Calculations on Mg2Sn2AsP3 in C2 with HSE06 with spin-orbit coupling where it matters, at 300 K yield an n-type DOS effective mass m_d* at the HSE06 level of 0.15 m_0.

With DFT (r2SCAN), we obtain for the (101) facet of BaTe2 in I4/mcm a surface energy γ of 0.38 J/m^2.

Calculations on Ca3Ag6Sn5 in Immm with Eliashberg theory (on r2SCAN's linear response, with PBEsol's spin-orbit correction) yield a twice the first moment of the Eliashberg function α²F(ω) of 65.1 meV² and a r2SCAN logarithmically averaged phonon energy ħω_log, with the spin-orbit coupling correction if any of 8.3 meV.

Calculations on milotaite (PdSbSe) with DFT-PBEsol yield an electron-phonon resistivity at 300 K of 37.9 μΩ·cm.

Calculations on HgMoO4 in C2/c with hybrid DFT (HSE06) yield a calculated energy band gap of 3.57 eV.

Calculations on the (110) facet of Co5Ni3 in Cmmm with DFT (r2SCAN) yield a workfunction of 4.51 eV.

With hybrid DFT (HSE06), we obtain for ZnIn2SnP4 in I-42m a calculated minimum vertical gap between the valence and conduction bands of 1.46 eV.

With strained cells' levels (r2SCAN, without spin-orbit coupling), we obtain for BiInS3 in P21/m a conduction-band deformation potential of 3.0 eV.

Calculations on AuTe2I in Pmma with G0W0 from r2SCAN yield an excited-electron lifetime at 2 eV from one-shot GW of 7.9 fs, an inelastic mean free path (IMFP) of 2 eV electrons from G₀W₀ of 1.92 nm, an inelastic mean free path (IMFP) of 5 eV electrons from G₀W₀ of 2.2 nm, a G0W0 hole lifetime at 2 eV of 5.5 fs and a hot-hole inelastic mean free path λ_h at 2 eV from one-shot GW of 2.1 nm.

Calculations on Cr2O(PO4) in C2/c with r2SCAN+U yield a MFP above which phonons contribute half of κ_L at 300 K from the Boltzmann transport equation with r²SCAN+U of 19.7 nm, a 4-phonon to total scattering rate ratio τ_4ph⁻¹/τ_tot⁻¹ for heat-carrying modes (phonon BTE, r2SCAN+U, 300 K) of 22.7 % and a κ_L/κ_L,bulk for 50 nm grains at 300 K (r2SCAN+U) of 63.5 %.

Calculations on SrLa2Mn6Ge6 in I4/mmm with r2SCAN+DMFT at 600 K with a fixed double counting yield a DMFT-calculated visible light transmission (VLT) through a 10 nm metal layer of 28 %, a band gap in the paramagnetic state (DMFT optics) of 0.0 eV, a DMFT optical conductivity integrated up to 0.5 eV, normalized to the band-structure value of 71 %, an optical absorption coefficient α at λ = 5000 nm (DMFT) of 17.0 per μm, a DMFT reflectance at 5000 nm of 75 % and a solar absorptance α_s of a planar surface (DMFT) of 50.3 %.

With r2SCAN+D4, we obtain for NO3Cl in P212121 a ρ_calc of 2.09 g/cm³ and a ΔE vs. competing phases of 53 meV atom⁻¹.

With r2SCAN+rVV10, we obtain for NaBiTe2 in R-3m an average volume per atom of 32.3 Å³/atom.

With DFT (r2SCAN), we obtain for the (11-20) facet of Sr3CdIrO6 in R-3c a surface energy γ of 0.96 J/m^2.

Calculations on SbTe5 in P2/m with rev-vdW-DF2 yield a net magnetic moment μ of 0.00 μ_B/atom.

With r2SCAN+rVV10, we obtain for HgAu3I3 in C2/m a net magnetic moment μ of 0.00 μ_B/atom.

Calculations on AgZn3GaS5 in P1 with hybrid DFT (HSE06) yield a calculated energy band gap of 2.91 eV.

Calculations on Lu3ScO6 in R-3 with DD-r2SCANH with spin-orbit coupling yield a calculated energy band gap of 7.03 eV.

With anisotropic Eliashberg theory in r2SCAN, we obtain for Er2Pd3Ga5 in Cmc21 an anisotropic Migdal–Eliashberg critical temperature T_c calculated with r²SCAN of 1.1 K.

Calculations on KCu2TaSe4 in Ama2 with r2SCAN, of the electrons alone, at long wavelengths yield a linear birefringence of 0.196 and a refractive index n of 2.360.

With HSE06+D3, we obtain for BiS2 in C2/m (temperature: 300) a κ_L,c (300 K, BTE, HSE06) of 1.31 W m-1 K-1.

With r2SCAN+rVV10, we obtain for CdIn2GeN4 in Pmn21 a calculated energy band gap of 0.67 eV.

With r2SCAN+U, we obtain for La4MgMo2O12 in C2/m an elastic shear modulus of 46 GPa and a modulus of elasticity in tension of 124 GPa.

Calculations on the (100) facet of K3BaNb4O12 in Im-3m with r2SCAN+rVV10 yield a surface energy γ of 1.21 J/m^2.

With DFT (r2SCAN), we obtain for Fe3Co in P4/mmm an average volume per atom of 11.4 Å³/atom.

Calculations on Ni2SiO4 spinel (temperature: 300, mass of: Si, mass: 72.6) with Boltzmann equation in the hybrid HSE06, with Si's mass set to 72.6 (remark: without scattering by spins) yield an orientationally averaged κ_ph at T = 300 K from the BTE with HSE06 force constants and an artificial mass for one element of 27.52 W m-1 K-1, a κ_L along the highest-κ_L direction with one element's mass modified (BTE, HSE06, 300 K) of 27.52 W m-1 K-1, a smallest principal value of the HSE06 BTE lattice thermal conductivity tensor at 300 K with the mass of one element artificially altered of 27.52 W m-1 K-1, a κ_L,max/κ_L,min at 300 K (HSE06 phonon BTE, mass of one element altered) of 1.00, an average κ_L without isotope scattering at 300 K (HSE06 BTE, one element's mass modified) of 28.10 W m-1 K-1 and an a-axis lattice thermal conductivity at 300 K (BTE, HSE06, atomic mass of one element modified) of 27.52 W m-1 K-1.

With DFT (r2SCAN), we obtain for Heusler Pd2MnSb a net magnetic moment μ of 1.11 μ_B/atom. Measurements on Pd2MnSb (Fm-3m) find a saturation moment per atom of 1.1 μB (powder).

Calculations on the (001) facet of DyIr2Si2 in P4/nmm with DFT (r2SCAN) yield a surface energy γ of 1.86 J/m^2.

With DFT (r2SCAN), we obtain for the (001) facet of Cu5GeP in P4/mmm a workfunction of 5.17 eV.

With DFT (r2SCAN), we obtain for La3Rh4P4 in Immm an elastic shear modulus of 67 GPa and a modulus of elasticity in tension of 173 GPa.

Calculations on ilmenite CdSnO3 with derived from AMSET without the carriers' screening of phonons (r2SCAN's bands fitted to HSE06's, with spin-orbit coupling), and from the phonons' Boltzmann equation (r2SCAN) yield a maximum n-type thermoelectric figure of merit at 900 K (κ_L scaled from 300 K) of 0.092.

With r2SCAN+rVV10, we obtain for Ba4Se3Br in I4/mmm a net magnetic moment μ of 0.00 μ_B/atom.